DFT results

Q: What does revPBE give for monoclinic Cl$_{7}$Nb$_{3}$Se$_{5}$ (space group P2$_{1}$/m) (remark: it relaxed far from the starting structure)?
A: The lattice constant a is 11.027 Å, the lattice constant b is 12.746 Å, the lattice constant c is 9.739 Å and the cell angle β is 97.12 degrees.

Q: What does HSE06+D3 give for Sc5Ga3 (space group P63/mcm)?
A: The magnetic moment is 0.00 μB per atom.

Task: estimate the evGW0 result for β-NaFeO2-type lithium gallium disulfide (r2SCAN-optimized structure).
Answer: calculated least direct gap 5.13 eV
Experiment gives it a band gap of 3.93 eV (300 K, optical absorption).

Q: What does an optimally tuned hybrid with spin-orbit coupling give for ilmenite NaBiO3 (space group R-3) (on the r2SCAN structure)?
A: The calculated band gap is 3.17 eV.
As measured, it has an optical gap of 2.6 eV (at an unstated temperature).

Q: What does GGA-PBE give for monoclinic thallous telluride (space group C2/c)?
A: The volume is 36.2 Å³ per atom.
In experiments on Tl2Te (C2/c), the volume is 32.68 Å³/atom (293 K, diffraction).

Task: estimate the optB88-vdW result for alpha-trimagnesium dibismuthide.
Answer: formation energy -0.28 eV per atom
As measured, it has a formation enthalpy of -132 kJ/mol (298 K, Knudsen effusion mass spectrometry).

Task: estimate the DD-RSH-CAM result for monoclinic dithallium tritelluride (space group Cc) (using the r2SCAN-rVV10 relaxed structure).
Answer: calculated least direct gap 1.04 eV
When Tl2Te3 (C2/c) is measured, the band gap is 0.7 eV.

Task: estimate the MS2 result for monoclinic H$_{2}$Mg$_{7}$O$_{16}$Si$_{4}$ (space group C2).
Answer: formation energy -2.67 eV per atom

Task: estimate the HSEsol result for rocksalt gadolinium(III) nitride.
Answer: spin moment of Gd 6.94 μB
As measured, GdN (Fm-3m) has an ordered moment of 7 μB (film, 79.4 nm, for Gd, SQUID saturation magnetisation).

Task: estimate the LAK result for cubic zirconium dodecaboride (space group Fm$\bar{3}$m).
Answer: formation energy -0.23 eV per atom

Task: estimate the PBE0 result for tetragonal BFe$_{14}$Y$_{2}$ (space group P4$_{2}$/mnm).
Answer: spin moment of Y 0.50 μB, spin moment of Fe 3.17 μB and spin moment of B 0.34 μB
As measured, it has an ordered moment of 1.95 μB (for Fe, 4c site, neutron diffraction).

Q: What does rVV10, Reuss's bound, as under hydrostatic pressure give for buetschliite (C$_{2}$CaK$_{2}$O$_{6}$)?
A: The bulk modulus is 50 GPa.
As measured, C2CaK2O6 (R-3m) has a bulk modulus of 48.8 GPa (single crystal, 298 K, single-crystal synchrotron XRD in helium to 6 GPa).

Q: What does HSEsol give for tetragonal platinum manganese (space group P4/mmm)?
A: The formation energy is -0.87 eV per atom.

Task: estimate the rev-vdW-DF2 result for CsCl-type AgLa.
Answer: elastic constant C33 67.1 GPa, elastic constant C44 23.2 GPa and elastic constant C66 23.2 GPa
In experiments on it, the C44 is 20.9 GPa (270 K, elastic constant measurement).

Task: estimate the r2SCAN+U result for inverse spinel NiFe2O4 (space group Imma).
Answer: bulk modulus 198 GPa
As measured, NiFe2O4 (Fd-3m) has a bulk modulus of 198.2 GPa (single crystal, from measured single-crystal elastic constants).

Task: estimate the SCAN result for yttrium monoaluminate perovskite.
Answer: lattice constant a 5.318 Å, lattice constant b 7.363 Å and lattice constant c 5.172 Å
Measurements on it find a = 3.68 Å (perovskite, cubic or pseudocubic cell, on the paper's own axes).

Task: estimate the r²SCAN result for cristobalite-like boron orthophosphate.
Answer: cohesive energy 5.94 eV per atom

Task: estimate the BEEF-vdW result for rhombohedral nickelous carbonate (space group R$\bar{3}$c).
Answer: calculated band gap 1.80 eV

Task: estimate the MS2 result for cubic TmZn (space group Pm$\bar{3}$m).
Answer: formation energy -0.34 eV per atom

Q: What does revPBE give for alpha-caesium chloride?
A: The volume is 41.0 Å³ per atom.
Experimentally, it has a volume of 35.04 Å³/atom (diffraction).

Q: What does PBEsol+U give for ilmenite-type nickel titanium trioxide (remark: on the crystal relaxed again in that, with a U of 6.2 eV on Ni)?
A: The electronic permittivity is 5.96.

Task: estimate the HSEsol result for triclinic K$_{2}$Mn(SO$_{4}$)$_{2}$·2H$_{2}$O (space group P$\bar{1}$).
Answer: spin moment of Mn 4.25 μB

Q: What does MACE-MPA-0 (a learned potential that was trained on PBE), at its own relaxed structure and not DFT's give for C14 Al$_{2}$Hf?
A: The volume is 17.4 Å³ per atom.

Q: What does HSEsol give for hexagonal potassium tetrasilicate (space group P6$_{3}$/m)?
A: The volume is 11.8 Å³ per atom.
When it is measured, the volume is 12.00 Å³/atom (diffraction).